DFT results

Formula; Symmetry; System; Theory; Remark; Result; expt.
trigonal In3Se2S; P3m1, no. 156; -; MS-PBEl; -; calculated smallest valence-to-conduction band gap at the same k-point 0.954 eV; -
monoclinic Bi4HgZnRb4Cs4; C2/m, no. 12; at 0.5 GPa; DD-RSH-CAM; -; calculated smallest valence-to-conduction band gap at the same k-point 1.430 eV; -
monoclinic CdCu2SiSe2Te2; C2, no. 5; constrained to the Cu2CdSiS2Te2 lattice; HSE06; -; "calculated smallest valence-to-conduction band gap at the same k-point 1.623 eV; median of the optical transition energies 5.097 eV"; -
orthorhombic C2Cl4N3Sb; Cmcm, no. 63; -; TPSSh; -; calculated smallest valence-to-conduction band gap at the same k-point 2.405 eV; -
monoclinic PbSr2B3P3O15; C2, no. 5; -; HSEsol; -; calculated smallest valence-to-conduction band gap at the same k-point 6.723 eV; -
Ca2ScTaO6; P4/mmm; -; HSE03; -; calculated smallest valence-to-conduction band gap at the same k-point 3.128 eV; -
monoclinic HgTeSe2; C2/m, no. 12; -; sX-LDA; -; calculated smallest valence-to-conduction band gap at the same k-point 0.781 eV; -
tetragonal SnMg2SiN4; I-42m, no. 121; -0.5% uniaxial strain parallel to [001]; HSE06; -; "calculated smallest valence-to-conduction band gap at the same k-point 3.277 eV; median of the optical transition energies 9.010 eV; E_strained − E_unstrained 0.182 meV/atom; stress along the uniaxial loading direction (positive for tension) -0.862 GPa"; -
CsAgC2; P42/mmc; -; HSE06; -; "calculated smallest valence-to-conduction band gap at the same k-point 3.584 eV; median of the optical transition energies 8.667 eV"; -
trigonal Al2GaSb3; P3m1, no. 156; P3m1-ordered, unlike-pair fraction 33%; r²SCANh; -; calculated smallest valence-to-conduction band gap at the same k-point 1.140 eV; -
rhombohedral CuSiBiS; R3m, no. 160; -; vdW-DF2; doubtful: the gap is so narrow that the bands may be crossed or inverted; calculated smallest valence-to-conduction band gap at the same k-point 0.118 eV; -
orthorhombic SnHg2Cu4GeSe8; Amm2, no. 38; constrained to the Cu4Hg2SnGeS8 lattice; HSE06; -; calculated smallest valence-to-conduction band gap at the same k-point 0.799 eV; -
CsScH2P2O8; P21/c; +3% uniaxial strain along [100]; HSEsol+SOC; -; "calculated smallest valence-to-conduction band gap at the same k-point 6.928 eV; harmonic average of the effective mass of holes over crystal directions 4.020 m₀"; -
SnBiSe3; R-3; +1.6% biaxial strain in the (0001) plane, other dimensions held; r²SCAN+rVV10; -; calculated smallest valence-to-conduction band gap at the same k-point 0.303 eV; -
B-tantala; -; -; HSE06; -; calculated smallest valence-to-conduction band gap at the same k-point 4.850 eV; Ta2O5 (Amm2): band gap = 4.0 eV (powder, diffuse reflectance)
H8TiN2F6; P-3m1; -; SG4; -; calculated smallest valence-to-conduction band gap at the same k-point 5.010 eV; -
orthorhombic Hf2InYO7; Imma, no. 74; constrained to the YInIr2O7 lattice; HSE06; -; calculated smallest valence-to-conduction band gap at the same k-point 3.025 eV; -
orthorhombic MgHg3CdSe5; Imm2, no. 44; at 1.5 GPa; B3LYP; -; "calculated smallest valence-to-conduction band gap at the same k-point 1.006 eV; median of the optical transition energies 5.096 eV"; -
triclinic Ga2CdS2Se2; P1, no. 1; -; LC-ωPBE; -; "calculated smallest valence-to-conduction band gap at the same k-point 7.734 eV; modulus of rigidity (Hill average) 25.15 GPa; isotropic Young's modulus in the Voigt–Reuss–Hill (VRH) scheme 63.71 GPa; VRH Poisson's ratio 0.267; longitudinal sound velocity v_l (polycrystalline) 4.082 km s⁻¹; aggregate shear-wave velocity V_S 2.303 km s⁻¹"; -
tetragonal SnGaAuSe4; I-4, no. 82; -; HSE03; -; calculated smallest valence-to-conduction band gap at the same k-point 1.180 eV; -
rhombohedral PtSnTiSe6; R3, no. 146; -; r²SCAN+D3(BJ); -; calculated smallest valence-to-conduction band gap at the same k-point 0.648 eV; -
tetragonal Zn3BeTe4; I-42m, no. 121; -; HSE06; -; calculated smallest valence-to-conduction band gap at the same k-point 2.662 eV; -
orthorhombic TaCs3Se3Te; Cmc21, no. 36; constrained to the Rb3TaSe3Te lattice; HSE12s; -; calculated smallest valence-to-conduction band gap at the same k-point 2.787 eV; -
tetragonal CuAgCa2S2F2; P-4m2, no. 115; -; AM05; -; calculated smallest valence-to-conduction band gap at the same k-point 1.487 eV; -